Calculated properties

diamond cubic Sn | rSCAN | V/N: 35 Å^3/atom; vs expt.: volume 34.19 Å³/atom (diffraction)
HfMo3N6W2 [P-3m1, no. 164], at a pressure of 6 GPa | DFT (PBEsol) | V/N: 10 Å^3/atom
ordered W0.5Mo0.5N [P3m1, no. 156] | PET-OMat-S (machine-learned potential) | V/N: 12 Å^3/atom
Co8SiGe3 [P-6m2] | PET-OMAD-S (machine-learned potential) | V/N: 11 Å^3/atom
SiIrGe [P63/mmc] | PET-MAD-S 1.6 (machine-learned potential) | V/N: 15 Å^3/atom
Mo12NiSi3 [Pmmm, no. 47] | DFT (PBE) | V/N: 15 Å^3/atom
GaInS3 [I4/mcm, no. 140] | DFT (PBEsol) | V/N: 20 Å^3/atom
MgSnAs2 [R3m], -1.5% uniaxial strain along [11-20] | PET-MAD-S 1.6 (machine-learned potential) | V/N: 28 Å^3/atom
ordered Cd0.5Zn0.5S0.2Te0.8 [Cm, no. 8], biaxial ε_∥ = +1%, (100) plane | MACE-MPA-0 (machine-learned potential) | V/N: 32 Å^3/atom
LaSb2 [Cmce, no. 64] | DFT (PBEsol) | V/N: 29 Å^3/atom
Pb2Sn2Se3S [I4/mmm], at 1.5 GPa | PET-OMat-S (machine-learned potential) | V/N: 27 Å^3/atom
scheelite-type KTcO4 [I41/a] | MACE-MPA-0 (machine-learned potential) | V/N: 19 Å^3/atom; vs expt.: volume 16.99 Å³/atom (diffraction)
PtLiAu2 [P2/m] | DFT (PBEsol) | V/N: 16 Å^3/atom
defect chalcopyrite Ga2HgSe4, biaxial ε_∥ = +1%, (001) plane | DFT (PBEsol) | V/N: 26 Å^3/atom
Cd2SSe [P-4m2], +3% biaxial strain in the (110) plane | DFT-LDA | V/N: 26 Å^3/atom
In3GaP2As2 [Pmm2] | PET-OMAD-S (machine-learned potential) | V/N: 25 Å^3/atom
C3Ga2Zn2 [R3m, no. 160] | DFT (PBEsol) | V/N: 12 Å^3/atom
AuCuTa2 [Pmmm, no. 47] | DFT (PBE) | V/N: 16 Å^3/atom
rock-salt LuS [Fm-3m], -2% biaxial strain in the (110) plane | PET-OMat-S (machine-learned potential) | V/N: 19 Å^3/atom; vs expt.: unstrained LuS (Fm-3m): volume 19.21 Å³/atom (diffraction)
HgPbSe2 [P4mm], at 2 GPa | vdW-DF-cx | V/N: 26 Å^3/atom
AlBe [P-6m2, no. 187], at a pressure of 8 GPa | DFT-LDA | V/N: 11 Å^3/atom
AgInS [Pmmm, no. 47], at a pressure of 15 GPa | PET-OMat-S (machine-learned potential) | V/N: 20 Å^3/atom
Al2LaLuO6 [R32, no. 155], biaxial ε_∥ = +1%, (0001) plane | DFT (PBE) | V/N: 11 Å^3/atom
Ca4Ni6O16S [Fmm2, no. 42] | PBE+U | V/N: 15 Å^3/atom